First-principles data

CuNi₂Si [Fm3̄m, #225]
functional: SevenNet-0 (machine-learned potential)
remark: without LO-TO splitting
highest-frequency Γ mode without LO–TO splitting: 260 cm-1

Cr3Si-type Nb₃Sb
functional: DFT-PBEsol
remark: without LO-TO splitting
highest-frequency Γ mode without LO–TO splitting: 248 cm-1
measured: highest zone-centre phonon = 257 cm⁻¹ (single crystal, 283 K, Raman scattering)

HfN₂Ti [R3m, #160]
functional: PET-OMat-S (machine-learned potential)
remark: without LO-TO splitting
highest-frequency Γ mode without LO–TO splitting: 522 cm-1

rutile tin(IV) oxide [P4₂/mnm, #136]
functional: PET-OMAD-S (machine-learned potential)
remark: without LO-TO splitting
highest-frequency Γ mode without LO–TO splitting: 723 cm-1
measured: highest zone-centre phonon = 782 cm⁻¹ (rutile, single crystal, B2g, Raman active)

tetragonal yttrium dicarbide [I4/mmm, #139], +0.75% shear strain between [001] and [100]
functional: MACE-MPA-0 (machine-learned potential)
remark: without LO-TO splitting
highest-frequency Γ mode without LO–TO splitting: 1646 cm-1

aluminium thiophosphate [I4̄, #82]
functional: DFT-PBEsol
remark: without LO-TO splitting
highest-frequency Γ mode without LO–TO splitting: 542 cm-1

TiAgAl2 [P4/mmm]
functional: PET-OMAD-S (machine-learned potential)
remark: without LO-TO splitting
highest-frequency Γ mode without LO–TO splitting: 330 cm-1

rock-salt scandium monoantimonide [Fm3̄m, #225]
functional: PET-OMAD-S (machine-learned potential)
remark: without LO-TO splitting
highest-frequency Γ mode without LO–TO splitting: 214 cm-1

B2 NiAl [Pm-3m]
functional: PET-OMAD-S (machine-learned potential)
remark: without LO-TO splitting
highest-frequency Γ mode without LO–TO splitting: 297 cm-1

Ir2Sb [Fm-3m]
functional: DFT-r2SCAN
remark: without LO-TO splitting
highest-frequency Γ mode without LO–TO splitting: 227 cm-1

HgK₂O₂ [I4/mmm, #139]
functional: DFT-PBEsol
remark: without LO-TO splitting
highest-frequency Γ mode without LO–TO splitting: 615 cm-1

HfN₂Zr [P6̄m2, #187]
functional: PET-MAD-S 1.6 (machine-learned potential)
remark: without LO-TO splitting
highest-frequency Γ mode without LO–TO splitting: 646 cm-1

beta-brass (CuZn) [Pm-3m], +2% biaxial strain in the (111) plane
functional: DFT-r2SCAN
remark: without LO-TO splitting
highest-frequency Γ mode without LO–TO splitting: 215 cm-1

dialuminum trisulfide [R3̄c, #167]
functional: PET-OMAD-S (machine-learned potential)
remark: without LO-TO splitting
highest-frequency Γ mode without LO–TO splitting: 405 cm-1

Ag₂AuSn [P3m1, #156]
functional: SevenNet-0 (machine-learned potential)
remark: without LO-TO splitting
highest-frequency Γ mode without LO–TO splitting: 143 cm-1

ZnTe [F-43m]
functional: Stillinger-Weber (force field)
remark: without LO-TO splitting
highest-frequency Γ mode without LO–TO splitting: 280 cm-1
measured: highest zone-centre phonon = 177 cm⁻¹ (zinc blende, single crystal, 300 K, off-resonance Raman)